Calculated properties

According to rev-vdW-DF2, TiS2 (R3m, rhombohedral) has an atomic volume of 19 Å^3/atom. Experimentally, TiS2 (C2/m) has a volume of 39.12 Å³/atom (diffraction).
At the BLYP level, Hf substituting for Ta (HfTa) (next to 2 Nb, 2 Ta and 4 W) in Ta2NbW5 (P2/m, monoclinic) (25% Hf) shows a DOS within ~0.4 eV of EF of 0.655 states/eV per atom.
According to LAK, Fe substituting for Cr (FeCr) in MoCr4Pt (F-43m, cubic) (1 in 16) has a DOS within ~0.4 eV of EF of 0.859 states/eV per atom.
According to PET-OMat-S (machine-learned potential), ordered AgInTe0.75Se1.25 (P1, triclinic) has a Voigt–Reuss–Hill shear modulus of 13.21 GPa, an aggregate Young's modulus Y (VRH) of 35.70 GPa, a Γ-point frequency of the computational cell's topmost phonon branch of 187.7 cm-1, an alloy formation enthalpy from the Pna21 parent compounds AgInSe2 and AgInTe2 of 8.559 meV per atom, a ν_VRH of 0.352 and a longitudinal wave speed cL in a polycrystal of 3.223 km/s.
At the DFT-LDA level, Bi substituting for Sb (BiSb) in RbKNaSb (F-43m, cubic) (1 in 8) (remark: doubtful: it includes the strain energy of another functional's geometry) shows a ΔE_sub of 0.1 eV.
At the rev-vdW-DF2 level, Bi substituting for Te (6-fold site) in Sb2STe2 (R3m) (under +1.2% of biaxial strain in the (0001) plane, 25% Bi) shows a unit-cell parameter a of 4.234 Å, a c of 28.66 Å, an average of the 6 shortest interatomic distances from the doping site of 3.206 Å and a change in average atomic volume of -0.191 %.
At the r2SCAN meta-GGA level, the (100) surface of La2SnSe5 (Pbam) (12.1 Å film) shows a vacuum work function of 5.5 eV.
At the optB88-vdW level, a neutral missing Sr atom (VSr) in ordered Ba0.5Sr0.5AgZn (P-3m1, trigonal) (24-atom cell) shows a DOS within ~0.4 eV of EF of 0.638 states/eV per atom.
According to r2SCAN meta-GGA, a neutral Sb-on-Si antisite (site 2 of 2) in La5Si2Sb (Fmmm) (32-atom cell) (remark: doubtful: the cells may differ in a second way, such as a distortion that only some of them made, so their differences needn't come from the stated change) has a DOS within ~0.4 eV of EF of 1.116 states/eV per atom.
According to r2SCAN meta-GGA, a (010)-oriented surface of PtNi5Al6 (Cmmm, orthorhombic) (6.2 Å film) has a DOS within ~0.2 eV of EF of 0.422 states/eV per atom.
At the r2SCAN+SOC level, a (101)-oriented surface of Ag4CuZn5 (P4/mmm, tetragonal) (11.5 Å film) shows a DOS within ~0.2 eV of EF of 0.249 states/eV per atom.
According to r2SCAN+rVV10+SOC, a (100)-oriented surface of Fr2HgF2Cl2 (I4/mmm, tetragonal) (9.9 Å film) (remark: doubtful: it includes the strain energy of another functional's geometry) has a surface energy per unit area of 0.3 J/m².
According to HSE06 hybrid DFT, Ir substituting for Sn in chalcopyrite ZnSnAs2 (I-42d) (25% Ir) has a computed highest occupied to lowest unoccupied eigenvalue gap of 0.000 eV.
According to N12, Ru4FeGa5 (P4/mmm, tetragonal) (remark: doubtful: it includes the strain energy of another functional's geometry) has an E_form of -0.4 eV/atom.
At the r2SCAN+D3(BJ) level, Ca4H2F2BrCl3 (Fmm2, orthorhombic) shows an atomic volume of 17 Å^3/atom.
At the r2SCANh level, ZnAlAsS (R3m, rhombohedral) shows a computed largest Eg near the Fermi energy of 2.372 eV and a computed highest occupied to lowest unoccupied eigenvalue gap of 2.372 eV.
At the HSE06 hybrid DFT level, O substituting for B (OB) (site 1 of 5) in MgB7 (C2/m, monoclinic) (1 in 56) (remark: doubtful: it includes the strain energy of another functional's geometry) shows a ΔE_sub of 1.7 eV.
At the r2SCAN meta-GGA level, Ga substituting for Ge (GaGe) in Co6BGe2 (P-62m, hexagonal) (1 in 6) shows a ΔE_sub of -0.2 eV.
According to PET-MAD-S 1.6 (machine-learned potential), a neutral missing Ba atom (VBa) in BaAu3Ga2 (P6/mmm, hexagonal) (36-atom cell, from the pure elements) has an E_form of 2.7 eV.
At the HISS level, Te substituting for S (TeS) (site 4 of 4) in MgZn2S2Se (P3m1, trigonal) (1 in 16) shows a computed largest Eg near the Fermi energy of 3.213 eV and a computed highest occupied to lowest unoccupied eigenvalue gap of 3.213 eV.
According to r2SCAN meta-GGA, a neutral missing Ti atom (VTi) in ScTi3 (P6_3/mmc, hexagonal) (24-atom cell) has a mean outward relaxation of the nearest neighbours around the defect of 0.018 Å and a maximum host-atom displacement Δr_max of 0.216 Å.
At the HSE06 hybrid DFT level, neutral Sc on the Ga site (ScGa) in ordered Sc0.4Ga0.4Al0.2N (C2/m, monoclinic) (30-atom cell) shows a mean outward relaxation of the nearest neighbours around the defect of 0.041 Å and a maximum host-atom displacement Δr_max of 0.063 Å.
At the r2SCAN meta-GGA level, a (110)-oriented surface of half-Heusler ZrIrAs (F-43m, cubic) (12.9 Å film) shows an average nearest-neighbour interatomic distance of 2.588 Å, a film thickness measured between the outermost atomic centers of 10.90 Å and a shortest interatomic contact of 2.480 Å.
According to RPA@r2SCAN, HfZrN (P2/m, monoclinic) has an alloy formation enthalpy from the P-3m1 parent compounds Hf2N and Zr2N of -1.246 meV per atom.
According to DFT-LDA, Nb substituting for Co in C15 TiCo2 (Fd-3m) (1 in 16) (remark: doubtful: it includes the strain energy of another functional's geometry) has a ΔE_sub of 0.9 eV.
According to DFT (PBEsol), CaSiN2 (I-42d, tetragonal) has a frequency of the lowest Γ-point optical mode (negative values denote imaginary frequencies) of 157.4 cm-1.
At the rev-vdW-DF2 level, a (100)-oriented surface of BaPt2Al2 (P4/nmm, tetragonal) (8.9 Å film) (remark: doubtful) shows a DOS within ~0.2 eV of EF of 0.453 states/eV per atom.
According to r2SCAN meta-GGA, As substituting for Se (AsSe) (site 2 of 3) in ordered CuTe0.5Se1.5 (Cc, monoclinic) (1 in 18) has a unit-cell parameter a of 6.785 Å, a unit cell dimension b of 11.49 Å, a c of 7.606 Å, an average of the 4 shortest interatomic distances from the doping site of 2.435 Å and a change in average atomic volume of -0.265 %.
According to r2SCAN+D3(BJ), a neutral missing P atom (VP) (site 1 of 4) in Ga3Al3P4As2 (P3m1, trigonal) (48-atom cell, from the pure elements) (remark: doubtful: it includes the strain energy of another functional's geometry) has an E_form of 3.8 eV.
At the HSE06 hybrid DFT level, an ultrathin sheet of SnZnSSe (remark: doubtful) shows an ionization potential of 6.2 eV.
At the DFT (PBEsol) level, a (010)-oriented surface of TaV5C6 (C2/m, monoclinic) (8.9 Å film) shows a DOS within ~0.2 eV of EF of 0.509 states/eV per atom.
According to r2SCAN meta-GGA, BaPd2PAs (I4/mmm, tetragonal) has a unit-cell parameter a of 4.482 Å and a c of 20.46 Å.